Simulation summary

SrCoCuGa<sub>2</sub> in P4/mmm by DFT-PBEsol -> calculated band gap 0.00 eV
Zr8Cu2AsP in P4/m, at 10 GPa by DFT-PBEsol -> calculated band gap 0.00 eV
A15 Cr<sub>3</sub>Pt by rSCAN -> calculated band gap 0.00 eV
Be<sub>2</sub>BO<sub>3</sub>H in R-3c, (0001) in-plane biaxial strain of +3%, no out-of-plane cell relaxation by mTASK -> calculated band gap 9.52 eV
NbGe in Immm, -0.75% [100] uniaxial strain by PBEsol+DMFT -> calculated band gap 0.00 eV
Zr<sub>2</sub>Ag<sub>2</sub>In<sub>3</sub>Sn in Fmmm by HISS -> calculated band gap 0.00 eV
InGa<sub>4</sub>N<sub>5</sub> in Cm by hybrid DFT (HSE06) -> calculated band gap 2.26 eV [expt.: InGa4N5 (alloy, P63mc): band gap 2.66 eV (film, 45 nm, band-edge photoluminescence peak)]
LaGdH<sub>2</sub>I<sub>4</sub> in C2/m by rVV10 -> calculated band gap 1.42 eV
Sc<sub>2</sub>OsAu in P4/mmm by hybrid DFT (HSE06) -> calculated band gap 0.00 eV
In<sub>5</sub>SbTe<sub>9</sub> in P31m by optB88-vdW -> calculated band gap 0.00 eV
CuPt-ordered Ga2PAs in R3m, at 2 GPa by DFT-PBEsol -> calculated band gap 1.10 eV [expt.: Ga2PAs (alloy, F-43m) at ambient pressure: band gap 2.0 eV (300 K)]
Hf<sub>2</sub>Ir<sub>3</sub>CuSi<sub>4</sub> in P-4m2 by DFT-PBEsol -> calculated band gap 0.00 eV
In<sub>4</sub>AlN<sub>5</sub> in Cm by hybrid DFT (HSE06) -> calculated band gap 1.16 eV
C7H9NO2S in P1, at 2 GPa by DD-r2SCANH -> calculated band gap 6.48 eV
thallium lead iodide (TlPbI<sub>3</sub>) in Cmcm, (001) biaxial strain, ε = +3.6% by DFT-PBEsol -> calculated band gap 1.88 eV [expt.: unstrained TlPbI3 (Cmcm): band gap 2.3 eV]
TiSi<sub>3</sub>O<sub>8</sub> in Cmmm by GW (G₀W₀@r2SCAN) -> calculated band gap 4.21 eV
TaMoRuCo<sub>4</sub>Rh in Amm2, -3% [100] uniaxial strain by HISS -> calculated band gap 0.00 eV
C<sub>6</sub>H<sub>16</sub>O<sub>4</sub>P<sub>2</sub> in P-1, 2 GPa by B1WC -> calculated band gap 4.58 eV
Ni<sub>3</sub>Ir in Immm by DFT (r2SCAN) -> calculated band gap 0.00 eV
C<sub>27</sub>H<sub>22</sub>N<sub>2</sub>O in P-1, 1 GPa by r2SCAN+D3(BJ) -> calculated band gap 2.06 eV
α-zinc pyrovanadate, lattice parameters set to Ni<sub>2</sub>V<sub>2</sub>O<sub>7</sub> values by hybrid DFT (HSE06) -> calculated band gap 3.99 eV
C<sub>7</sub>H<sub>9</sub>N in C2/c, 3 GPa by r2SCAN+D3(BJ) (remark: doubtful: the cell isn't fully relaxed) -> calculated band gap 3.54 eV
G-phase MnAl<sub>12</sub> by hybrid DFT (HSE06) -> calculated band gap 0.00 eV
CaCdPH in P6<sub>3</sub>mc, (0001) biaxial strain, ε = +1% by DFT (r2SCAN) -> calculated band gap 1.50 eV
PbSi6CGe6 in Cm, +1% biaxial strain in the (001) plane by WC -> calculated band gap 0.00 eV
ScHfCu<sub>4</sub>Ga<sub>2</sub> in P4/mmm by rMS-RPBEl -> calculated band gap 0.00 eV
Sn<sub>2</sub>Ge<sub>5</sub>Si in Pmm2 by hybrid DFT (HSE06) -> calculated band gap 0.34 eV
Hf<sub>2</sub>FeN in P6<sub>3</sub>/mmc, lattice parameters set to Hf<sub>2</sub>GaN values by hybrid DFT (HSE06) -> calculated band gap 0.00 eV
Al6GaP4As3 in R3m, -0.8% biaxial strain in the (0001) plane by WC -> calculated band gap 0.91 eV
Mg<sub>2</sub>ZnSe<sub>2</sub>Te in I-4m2, sheared by +1.12% between the [100] and [001] axes by evGW@r2SCAN -> calculated band gap 3.46 eV
Cs<sub>4</sub>CdIn<sub>2</sub>Cl<sub>12</sub> in R-3m by B3LYP -> calculated band gap 3.44 eV
HfVO4 in P-421m by TPSS -> calculated band gap 0.00 eV